Calculated properties

* trigonal Al2Pt2LaSc (No. 164): SevenNet-l3i5 (machine-learned potential) lowest zone-center optical phonon frequency (negative if imaginary) 53.47 cm^-1
* Ge3Sn (R3m): HSE06 density of states within about 0.2 eV of the Fermi energy 0.018 states/eV per atom
* cubic GaRhRuGe (No. 216), keeping the RuCoGaGe lattice: r2SCAN electron-phonon resistivity at 300 K 12.7 μΩ cm
* orthorhombic SnGeSiN4 (No. 74): vdW-DF-cx (remark: doubtful: it includes the strain energy of another functional's geometry) formation energy per atom -0.26 eV atom⁻¹
* cubic TlPN2 (No. 227): PET-MAD-S 1.6 (machine-learned potential) formation energy per atom -0.18 eV atom⁻¹
* tetragonal CuRh2Zr (No. 123): PET-OMat-S (machine-learned potential) bulk modulus B_0 176 GPa
* K2CdSiTe4 (I-42m): HSE06 (remark: without LO-TO splitting) ω_max(Γ) 355 cm^-1
* triclinic InMnAgTe3 (No. 1), +3% isotropic strain within the (100) plane: PET-OMat-S (machine-learned potential) Γ-point frequency of the computational cell's topmost phonon branch 181.2 cm^-1, strain energy 7.960 meV atom⁻¹, ⟨σ_∥⟩ (tension positive) 1.250 GPa
* triclinic LuYBa2O5 (No. 1): B3LYP+SOC calculated band-gap energy 4.29 eV
* Ti3CuAl2 (P3m1): PBEsol lowest zone-center optical phonon frequency (negative if imaginary) 75.95 cm^-1
* cubic GaCuPdIr (No. 216), pressurized to 5 GPa: optPBE-vdW calculated band-gap energy 0.00 eV
* CoSn2 (I4/mcm), +2.4% uniaxial strain along [100]: r2SCAN atomic volume 18.3 Å³ per atom; vs measured: unstrained CoSn2 (I4/mcm): volume = 18.42 Å³/atom (diffraction)
* rhombohedral LuH2Br (No. 166): r2SCAN+D3(BJ) CBM effective mass 0.61 m_0
* orthorhombic Cu2SiS3 (No. 36), +2% uniaxial strain parallel to [100]: r2SCAN (remark: without LO-TO splitting) ω_max(Γ) 545 cm^-1
* orthorhombic Mg3Se2Te (No. 44): OFR2 atomic volume 27.9 Å³ per atom
* orthorhombic chromium disilicide (CrSi2) (No. 70), +1% isotropic strain within the (001) plane: revM06 calculated smallest valence-to-conduction band gap at the same k-point 2.522 eV, strain energy 2.188 meV atom⁻¹, ⟨σ_∥⟩ (tension positive) 3.276 GPa; vs measured: unstrained CrSi2 (P6222): smallest direct gap = 0.67 eV (optical absorption)